| crystal | symmetry | case | measured | functional | remark | result |
|---|---|---|---|---|---|---|
| TaCoSi | F-43m, No. 216 | vanadium on the tantalum site, 1 in 8 | - | hybrid DFT (HSE06) | - | calculated largest energy gap near the Fermi level 1.777 eV; calculated occupied-unoccupied gap 1.777 eV |
| SiP2O7 | P21/c, No. 14 | neutral oxygen vacancy (V_O) (site 2 of 4), 40-atom cell | - | HISS | - | calculated largest energy gap near the Fermi level 6.512 eV; calculated occupied-unoccupied gap 6.512 eV |
| MgGeP2 | I-42d, No. 122 | tungsten on the magnesium site (W_Mg), 12.5% W | undoped MgGeP2 (sphalerite, F-43m): band gap 2.0 eV | revPBE0 | doubtful | calculated largest energy gap near the Fermi level 1.486 eV |
| hexagonal La2O3 | P-3m1, No. 164 | neutral interstitial oxygen (O_i), 30-atom cell | undoped La2O3 (P-3m1): band gap 6.0 eV | hybrid DFT (HSE06) | - | calculated largest energy gap near the Fermi level 5.107 eV; calculated occupied-unoccupied gap 5.107 eV |
| Ca2CrN3 | P-1, No. 2 | magnesium on the calcium site (Mg_Ca) (site 1 of 2), 1 in 12 | - | hybrid DFT (HSE06) | - | calculated largest energy gap near the Fermi level 2.029 eV; calculated occupied-unoccupied gap 2.029 eV |
| Cs2NH5 | Cm, No. 8 | - | - | hybrid DFT (HSE06) | - | calculated largest energy gap near the Fermi level 3.930 eV; calculated occupied-unoccupied gap 3.930 eV |
| MgCd2Te3 | P21, No. 4 | - | - | AM05 | - | calculated largest energy gap near the Fermi level 1.216 eV; calculated occupied-unoccupied gap 1.216 eV |
| antifluorite Mg2Ge | Fm-3m | Y substituting for Mg, 1 in 32 | undoped Mg2Ge (antifluorite, Fm-3m): band gap 0.54 eV (298 K) | AM05 | - | calculated largest energy gap near the Fermi level 0.512 eV; calculated occupied-unoccupied gap 0.000 eV |
| KHg2AlS4 | I222, No. 23 | - | - | DFT (PBEsol) | - | calculated largest energy gap near the Fermi level 1.524 eV; calculated occupied-unoccupied gap 1.524 eV |
| SrV3O7 | Pmmn | - | - | r²SCANh | - | calculated largest energy gap near the Fermi level 2.790 eV; calculated occupied-unoccupied gap 2.790 eV; max. atomic spin moment ms 1.028 μB |
| Sr2SnO4 | Cmce | Pb substituting for Sn, 1 in 4 | undoped Sr2SnO4 (Cmce): optical gap 4.6 eV (roughly, at an unstated temperature, by optical absorption) | DFT (PBEsol) | - | calculated largest energy gap near the Fermi level 2.401 eV; calculated occupied-unoccupied gap 2.401 eV |
| Sr3CaS4 | P4/mmm | - | - | DD-r²SCANH | - | calculated largest energy gap near the Fermi level 4.276 eV; calculated occupied-unoccupied gap 4.276 eV |
| Sr3V2O8 | R-3m | Ce substituting for Sr (6-fold site), 1 in 6 | undoped Sr3V2O8 (R-3m): band gap 3.45 eV (powder, 295 K, UV-visible diffuse reflectance) | DD-r²SCANH | doubtful | calculated largest energy gap near the Fermi level 3.027 eV |
| α-CdP2 | - | titanium on the cadmium site (Ti_Cd), 1 in 8 | undoped CdP2 (P43212): band gap 2.02 eV (single crystal, 293 K) | DFT (PBEsol) | doubtful | calculated largest energy gap near the Fermi level 0.431 eV |
| CsSrCO3F | Amm2 | K substituting for Sr, 1 in 4 | - | LC-ωPBE | - | calculated largest energy gap near the Fermi level 6.974 eV; calculated occupied-unoccupied gap 3.489 eV; total magnetization of the cell 1 μB; max. atomic spin moment ms 0.228 μB |
| CsCdInP2 | C2/m, No. 12 | silicon on the phosphorus site (Si_P) (3-fold site), 1 in 12 | - | hybrid DFT (HSE06) | - | calculated largest energy gap near the Fermi level 1.191 eV; calculated occupied-unoccupied gap 0.000 eV |